| Crystal | Space group | System | Theory | Result | observed |
|---|---|---|---|---|---|
| As₂MgNi₄ (221) | P4₂/mnm | spin polarisation off | DFT (r2SCAN) | E_surf 1.2 J/m^2 | - |
| Bi₈La₁₀O₂₇ | P1 | - | hybrid DFT (HSE06) | calculated smallest direct gap 2.22 eV; calculated SOC-corrected band gap 2.10 eV | - |
| HfNb₂O₁₂Y₄ | C2/m | - | DFT (r2SCAN) | K_0 182 GPa | - |
| Ge₃O₈Zn₂ (100) | P4₃32 | - | DFT (r2SCAN) | ionization energy 6.8 eV | - |
| NiSb₃Sc₃Ti₂ | P6₃/mcm | spin polarisation off | r2SCAN+rVV10 | formation energy -0.8 eV/atom | - |
| CsRu2As2 | I4/mmm | - | DFT (r2SCAN) | average volume per atom 24 Å3/atom | - |
| Au₂Ba₂Si (010) | Cmcm | - | DFT (r2SCAN) | E_surf 0.2 J/m^2 | - |
| BaCuFeGe₂Ni | P6̄m2 | - | DFT (r2SCAN) | formation energy -0.3 eV/atom | - |
| Nb₃O₆Sc (0001) | P6₃22 | - | DFT (r2SCAN) | ionization energy 2.3 eV | - |
| Sc2B3C3 | P63/mcm | - | DFT (r2SCAN) | magnetic moment per atom 0.0 μB/atom | - |
| Ag8V7PoF48 | C2/m | - | DFT (r2SCAN) | formation energy -2.5 eV/atom | - |
| Ge₂Ru₄Y (110) | P4₂/mnm | - | DFT (r2SCAN) | r²SCAN adsorption energy of N -0.69 eV | - |
| BNTi₃ | Pmn2₁ | - | DFT (r2SCAN) | average volume per atom 12 Å3/atom | - |
| GeLaMg | Cmcm | - | DFT (r2SCAN) | magnetic moment per atom 0.0 μB/atom | - |
| Th2Ge2AsTe | P4/nmm | - | DFT (r2SCAN) | formation energy -1.0 eV/atom | - |
| alpha-BMo | - | - | DFT (r2SCAN) | average volume per atom 10 Å3/atom | volume 10.23 Å³/atom (diffraction) |
| Ni₃Pd₄ | C2/m | - | DFT (r2SCAN) | average volume per atom 13 Å3/atom | - |
| AlNaO₄Si | I4̄ | - | hybrid DFT (HSE06) | calculated band gap 6.8 eV | - |
| Cs₂K₄S₂Se | P3̄m1 | - | hybrid DFT (HSE06) | magnetic moment per atom 0.0 μB/atom | - |
| La3HfN4 | R-3m | - | DFT (r2SCAN) | magnetic moment per atom 0.0 μB/atom | - |
| BaIr₂P₂ | P3₂21 | - | hybrid DFT (HSE06) | calculated band gap 0.5 eV | - |
| Hf₇O₁₆Te | P1 | - | DFT (r2SCAN) | shear modulus 94 GPa; Young's modulus 244 GPa | - |
| CdLi₂S₄Si | P4̄2₁m | - | hybrid DFT (HSE06) | calculated band gap 3.8 eV | CdLi2S4Si (orthorhombic, Pmn21): band gap 3.76 eV |
| B₁₆IrV₁₅ | Pmm2 | - | DFT (r2SCAN) | formation energy -0.9 eV/atom | - |